DFT results

Within SevenNet-l3i5 (machine-learned potential), a neutral La vacancy (site 1 of 3) in La3YO6 (P3m1) (30-atom cell, from the pure elements) is found to have an E_form of 12.10 eV.
A two-dimensional structure of VMn3O8 (R-3m, No. 166) (1 layer) was studied in PBE+D3(BJ), where its electronic density of states near the Fermi level (within about 0.2 eV) equals 0.289 states/eV per atom, its spin polarization around the Fermi energy equals 64.82 % and its largest on-site spin moment equals 2.886 μ_B.
The (0 1 0) face of orthorhombic PtSi (7.2 Å film) was studied in GGA-PBE, where its surface energy per unit area equals 1.55 J/m².
The (100) surface of HfCoNiSi2 (I-4m2) (5.5 Å film) was studied in GGA-PBEsol, where its surface energy per unit area equals 2.64 J/m².
Within GGA-PBEsol, the (10-10) face of AuCuGe2 (P-3m1, No. 164) (13.7 Å film) (remark: doubtful: it includes the strain energy of another functional's geometry) is found to have a surface energy per unit area of 0.79 J/m².
Within PET-OMAD-S (machine-learned potential), Al3PAs2 (Cm, No. 8) is found to have a Debye characteristic temperature from elastic data of 399.3 K.
Within GGA-PBEsol, an In_Al center (site 2 of 3) in Ru8CuAl7 (I4/mmm, No. 139) (1 in 14) is found to have an electronic density of states near the Fermi level (within about 0.4 eV) of 0.839 states/eV per atom.
BaTi2As2O (P4/mmm, No. 123) was studied in GGA-PBEsol, where its unit cell dimension a equals 4.013 Å and its length of lattice vector c equals 7.241 Å. Experiment gives it a = 4.046, c = 7.272 Å (powder).
SrGa4 (I4/mmm, No. 139) was studied in rev-vdW-DF2, where its electronic density of states near the Fermi level (within about 0.4 eV) equals 0.261 states/eV per atom.
Within TPSS, the (11-20) face of BeCdSSe (R3m, No. 160) (5.8 Å film) is found to have a calculated direct gap Eg,dir of 2.397 eV.
Within GGA-PBE, a Sb_Cd center (site 4 of 5) in Cd5STe4 (Cm, No. 8) (1 in 15) (remark: doubtful) is found to have a substitution energy E_sub of 2.13 eV.
A Zr_Ta center (3-fold site) in Ta2NbN3 (P-6, No. 174) (25% Zr) was studied in GGA-PBEsol, where its electronic density of states near the Fermi level (within about 0.4 eV) equals 0.134 states/eV per atom.
HfTa2C3 (I4/mmm, No. 139) was studied in GGA-PBEsol, where its formation energy equals -0.81 eV atom⁻¹.
The (1 1 0) face of vacancy-ordered double perovskite Cs2WCl6 (10.7 Å film) was studied in r²SCAN, where its work function Φ equals 4.24 eV.
Within PBE+D3(BJ), a two-dimensional structure of monoclinic InSe (C2/m, No. 12) (4 layers) is found to have a cleavage energy Ecl of 0.53 J/m².
A Sb_Mg center in MgZnSiO4 (Imma, No. 74) (1 in 4) was studied in HSE06@PBE (remark: doubtful), where its calculated largest energy gap near the Fermi level equals 1.308 eV.